1. LuF$_3$ (space group Pm$\bar{3}$m), -1.2% [001] uniaxial strain: MACE-MPA-0 (machine-learned potential) volume 19 Å^3/atom
2. Pt$_5$Co$_3$ (space group Pmm2): HSE06 (remark: doubtful: the cell isn't fully relaxed) volume 14 Å^3/atom
3. CoFePBr (space group Pmm2): rev-vdW-DF2 volume 17 Å^3/atom
4. WC-type ZrTe: OFR2 volume 24 Å^3/atom [lab value: volume = 23.68 Å³/atom (diffraction)]
5. Al$_4$MgCa (space group F$\bar{4}$3m): OFR2 volume 20 Å^3/atom
6. GaNiHf (space group P$\bar{6}$2m): PBEsol volume 15 Å^3/atom
7. SrMg4Ge3 (space group P4/mmm): revTPSS volume 22 Å^3/atom
8. Ga$_2$Hf$_5$B$_3$ (space group R$\bar{3}$m): MACE-MPA-0 (machine-learned potential) volume 17 Å^3/atom
9. C$_2$H$_4$N$_2$O$_2$ (space group P2$_1$/c), pressurized to 1.5 GPa: PET-OMAD-S+D3(BJ) (machine-learned potential) volume 8 Å^3/atom [lab value: C2H4N2O2 (P21/c) at ambient pressure: volume = 9.30 Å³/atom (diffraction)]
10. InAl3S4 (space group P63mc), +3% biaxial strain in the (0001) plane: rev-vdW-DF2 volume 24 Å^3/atom
11. ordered SrCd$_{0.5}$Zn$_{0.5}$OS (space group P3m1): PBEsol volume 20 Å^3/atom
12. IrZrAs (space group P4$_2$/mmc): PBEsol volume 19 Å^3/atom
13. hcp Al (space group P63/mmc), +1.6% uniaxial strain along [0001]: HSE06 (remark: doubtful: the k-mesh, or the interpolation on it, may be too coarse) volume 16 Å^3/atom [lab value: unstrained Al (Fm-3m): volume = 16.60 Å³/atom (diffraction)]
14. CsCl-type CdO: PBEsol volume 12 Å^3/atom [lab value: CdO (Fm-3m): volume = 12.94 Å³/atom (diffraction)]
15. InSrBa$_2$O (space group P4/mmm): HSE06 volume 32 Å^3/atom
16. Pd5Cu (space group Cmmm), +1.5% biaxial strain in the (001) plane: PET-OMAD-S (machine-learned potential) volume 14 Å^3/atom
17. Pt2Au (space group Fd-3m): r²SCAN volume 17 Å^3/atom
18. Au$_3$Ta$_2$ (space group I4/mmm), +2% [100] uniaxial strain: PET-OMAD-S (machine-learned potential) volume 17 Å^3/atom
19. ErSb$_2$O$_4$Cl (space group P4/mmm): PBEsol volume 15 Å^3/atom
20. CuF2 (space group P42/mnm): PBEsol+U volume 11 Å^3/atom [lab value: CuF2 (P21/c): volume = 11.57 Å³/atom (diffraction)]
21. Al$_6$CoRu$_5$ (space group Cmmm): vdW-DF3-opt1 volume 13 Å^3/atom
22. Ru$_2$LuBP (space group Cmcm): MACE-MPA-0 (machine-learned potential) volume 15 Å^3/atom
23. TiPbGeO$_5$ (space group C2/c): PET-OMAD-S (machine-learned potential) volume 13 Å^3/atom
24. Al$_5$InP$_2$As$_4$ (space group P3m1), biaxially strained by -1.5% in the (0001) plane: GFN1-xTB (tight binding) volume 22 Å^3/atom